We ran PBEsol on lithium gallium disulfide (LiGaS2) (P-3m1, no. 164) (under biaxial strain of +3% in the (0001) plane, other dimensions fixed) and found that its computed smallest direct gap is 1.993 eV. Experiment gives unstrained LiGaS2 (orthorhombic Pna21) a band gap of 4.15 eV (single crystal, optical absorption). When α-sodium aluminum dioxide ((0001)-plane biaxial strain: -1.2%) is calculated with PBEsol, the computed smallest direct gap is 4.813 eV. We ran r2SCAN on GaAlAs2 (P-4m2, no. 115) and found that its computed smallest direct gap is 1.660 eV. When Sc2LaAlO6 (R3, no. 146) is calculated with PBEsol, the computed smallest direct gap is 4.244 eV. When TiO2 (P42/mnm) (on the lattice of SnO2) is calculated with PBE, the computed smallest direct gap is 1.500 eV. In experiments on unstrained TiO2 (rutile, P42/mnm), the smallest direct gap is 3.2 eV. We ran PBE+D4 on CdZnTe2 (R3m, no. 160) and found that its computed smallest direct gap is 0.704 eV. We ran HSE06 on HfGeO4 (P-4m2) and found that its computed smallest direct gap is 2.652 eV. When 1T-SnSe2 (P-3m1) is calculated with HSE06, the computed smallest direct gap is 1.523 eV. Experimentally, it has a smallest direct gap of 1.62 eV (optical measurement). When GeBiSbTe4 (R3m, no. 160) ((0001)-plane biaxial strain: -0.8%) is calculated with rev-vdW-DF2 (remark: doubtful: the gap is so narrow that the bands may be crossed or inverted), the computed smallest direct gap is 0.107 eV. In experiments on unstrained GeBiSbTe4 (trigonal, R-3m), the band gap is 0.2 eV. When TiGe3O6 (P4/mmm, no. 123) is calculated with rSCAN, the computed smallest direct gap is 2.312 eV. When Sr4BiNbO8 (C2/m, no. 12) is calculated with HSE06@PBE, the computed smallest direct gap is 2.310 eV. We ran PBE0@PBE on Ga2TeSe (P-6m2, no. 187) (pressurized to 1 GPa) and found that its computed smallest direct gap is 1.366 eV. In the lab, GaTe0.5Se0.5 (alloy, monoclinic, C2/m) shows a band gap of 1.8 eV (nanostructure, photoluminescence). We ran PBE0@PBE on Ga4P3As (Amm2) and found that its computed smallest direct gap is 2.622 eV. When Ta3NbO10 (Cm) (+1.5% biaxial strain in the (100) plane) is calculated with HSE06@PBE, the computed smallest direct gap is 3.803 eV. When In3GaN4 (Pm) (+1% uniaxial strain along [010]) is calculated with HSEsol, the computed smallest direct gap is 1.015 eV. We ran GW (G0W0@PBEsol) on MgCdZn2O4 (Pm) and found that its computed smallest direct gap is 1.717 eV.